Computed values

| formula | symmetry | theory | remark | result | expt. |
|---|---|---|---|---|---|
| kotoite-type Ni$_{3}$(BO$_{3}$)$_{2}$ | - | hybrid DFT (HSE06) | - | formation energy from the elements -1.97 eV atom⁻¹ | - |
| Tl$_{2}$Ag$_{3}$InTe$_{4}$ | #31 | DFT (PBEsol) | - | ρ 7.89 g/cm³ | - |
| Cs$_{2}$PdAs$_{2}$ | #63 | r2SCAN+rVV10, from the elastic constants | - | longitudinal elastic wave velocity of the polycrystalline aggregate 2.64 km s⁻¹; polycrystalline transverse sound velocity 1.42 km s⁻¹; Debye characteristic temperature from elastic data 145 K | - |
| TlTaWO$_{6}$ | #46 | PET-MAD corrected by r2SCAN, by heating in classical dynamics | - | first structural phase transition temperature (change in average-structure symmetry, MD with a DFT-corrected MLIP) 788 K | - |
| LuAlCl$_{6}$ | #146 | DFT (r2SCAN) | - | r2SCAN-calculated ε$_{inf}$ 2.96 | - |
| Sc3Al(BO3)4 | R32 | DFT (r2SCAN) | - | computed E$_{gap}$ 4.21 eV | - |
| NiS$_{3}$ | #11 | DFT (PBE) | - | magnetic moment 0.00 Bohr magnetons per atom | - |
| SrMnCoSi$_{2}$ | #123 | DFT (r2SCAN) | - | highest magnetic moment on any atom 3.51 μ_B; magnetic polarization J 0.06 T; Fermi-level spin polarization magnitude 18 %; energy advantage of parallel spin alignment over the best alternative arrangement -98 meV per magnetic atom | - |
| TiTaO$_{4}$ | #5 | r2SCAN+U | - | cell volume per atom 13.2 Å^3/atom | - |
| Ca3AsBr3 | Pm-3m | derived from G0W0@HSE06 | - | ΔE$_{g}$ (G₀W₀ − HSE06) 1.22 eV | - |
| Ru3Al2B2 | Cmmm | DFT (r2SCAN) | - | cell volume per atom 11.1 Å^3/atom | - |
| VReCl$_{6}$ | #149 | r2SCAN with spin-orbit coupling, self-consistent | - | self-consistent r2SCAN magnetocrystalline anisotropy constant K -4.32 MJ/m³; MCA energy per magnetic atom calculated self-consistently with r²SCAN -2.676 meV | - |
| CrCs2LuS4 | R-3m, rhombohedral | r2SCAN+rVV10 | - | computed smallest direct gap 1.85 eV | - |
| CoZrAs2O6 | I-42d | r2SCAN+U | - | highest magnetic moment on any atom 2.56 μ_B; magnetic polarization J 0.00 T; energy advantage of parallel spin alignment over the best alternative arrangement -3 meV per magnetic atom | - |
| LiTlF$_{2}$ | #129 | DFT (r2SCAN) | - | formation energy from the elements -2.47 eV atom⁻¹ | - |
| Sc$_{2}$FeH$_{2}$ | #139 | DFT (PBE) | - | cell volume per atom 11.8 Å^3/atom | - |
| UPSe | #129 | r2SCAN+rVV10 | - | formation energy from the elements -1.29 eV atom⁻¹ | - |
| CdAlPS | I212121 | r2SCANh | - | formation energy from the elements -0.80 eV atom⁻¹ | - |
| Li$_{2}$ZrN$_{2}$ | #164 | rev-vdW-DF2 | - | ρ 4.38 g/cm³; E$_{compound}$ − E$_{competing}$ phases -112 meV atom⁻¹ | - |
| BPS4 | I-4 | r2SCANh | - | computed smallest direct gap 3.51 eV; ρ 2.47 g/cm³; E$_{compound}$ − E$_{competing}$ phases 24 meV atom⁻¹ | BPS4 (alloy, Ibam): band gap = 3.3 eV (UV-vis-NIR spectroscopy); BPS4 (α, orthorhombic, I222): density = 1.98 g/cm³ (experimental, not X-ray) |
| LiScSiO4 | Cmcm | DFT (r2SCAN) | - | magnetic moment 0.00 Bohr magnetons per atom | - |
| LaNd3Fe4O12 | Pm | r2SCAN linear response, mean field | - | Néel temperature in the mean-field approximation (linear response) 877 K | - |
| Cs4FeS5 | Cmmm | r2SCAN+rVV10 | - | magnetic moment 0.00 Bohr magnetons per atom | - |
| Cs2CoO3 | Cc | r2SCAN+U | the magnetic order is undecided | magnetic moment 0.50 Bohr magnetons per atom | - |